Crystal	Symmetry	System	Method	Remark	Result	experiment
O5 Ta2	Cmmm	-	PBE0	-	computed smallest valence-to-conduction band gap at the same k-point 4.390 eV	O5 Ta2 (Amm2): band gap = 4.0 eV (powder, diffuse reflectance)
wurtzite CdTe	P63mc	-0.5% biaxial strain in the (0001) plane	SevenNet-0 (machine-learned potential)	-	lowest zone-center optical phonon frequency (negative if imaginary) 30.09 cm⁻¹	-
PbCuH4	#123	in the PbCdH4 lattice	GGA-PBEsol	-	D(E) averaged from about 0.2 eV below to about 0.2 eV above E$_{F}$ 0.310 states/eV per atom	-
Li2MnCoAs2	P-4m2	-0.8% uniaxial strain along [100]	GGA-PBE	doubtful	volume 15.0 Å^3/atom	-
BiInO3	R32	-	GGA-PBEsol	-	volume 14.6 Å^3/atom	BiInO3 (Pna21): volume = 13.99 Å³/atom (diffraction)
fluorite-type CoSi2	Fm-3m	-	r²SCAN	-	D(E) averaged from about 0.2 eV below to about 0.2 eV above E$_{F}$ 0.324 states/eV per atom; Fermi velocity averaged over the Fermi surface 7.872 10⁵ m/s	-
Cr3 Ga1 N1	Pm$\bar{3}$m	same cell size and shape as Co$_{3}$GaN	GGA-PBEsol	-	mean nearest-neighbour (NN) spacing 2.001 Å; Cr-site bond length averaged over the 2 nearest neighbours 1.848 Å	-
hcp Cd	-	+2% biaxial strain parallel to (0001)	MACE-MPA-0 (machine-learned potential)	without LO-TO splitting	highest optical phonon frequency at Γ 100 cm⁻¹	-
Ag5 In3 Sb4	Pmm2	-	PET-MAD-S 1.6 (machine-learned potential)	-	formation enthalpy 0.09 eV per atom	-
Bi1 Ca4 O1 Sb1	I4mm	-	MACE-MPA-0 (machine-learned potential)	-	Hill shear modulus 31.16 GPa; aggregate Young's modulus Y (VRH) 75.52 GPa; elastic tensor component C$_{11}$ 89.80 GPa; elastic tensor component C$_{12}$ 25.98 GPa; elastic tensor component C$_{13}$ 23.57 GPa; elastic tensor component C$_{33}$ 70.11 GPa	-
Bi1 Cd1 P1 Sn1	R3m	-	PET-OMat-S (machine-learned potential)	-	lowest zone-center optical phonon frequency (negative if imaginary) 38.79 cm⁻¹	-
Al1 N1	Fm$\bar{3}$m	-	DFT-LDA	-	computed bandgap energy 4.52 eV	Al1 N1 (wurtzite, P63mc): band gap = 6.28 eV (300 K)
2H-WSe2	P63/mmc	at 1 GPa	DFT-LDA	-	computed bandgap energy 0.76 eV	WSe2 (P63/mmc): band gap = 1.2 eV (n-type)
As1 B1 Ga2 Sb2	Imm2	-	PET-OMat-S (machine-learned potential)	-	Debye temperature Θ$_{D}$ from the average sound velocity 290.3 K	-
C2 N4 Ti3 V3	C2/m	+1.2% biaxial strain parallel to (001)	GGA-PBE	-	volume 9.5 Å^3/atom	-
ordered PbSe$_{0.25}$S$_{0.75}$	Pm$\bar{3}$m	(001) plane strained biaxially by +2.4%, remaining dimensions unchanged	GGA-PBE	-	E$_{strained}$ − E$_{unstrained}$ 12.65 meV atom⁻¹; ⟨σ$_{∥}$⟩ (tension positive) 2.847 GPa	-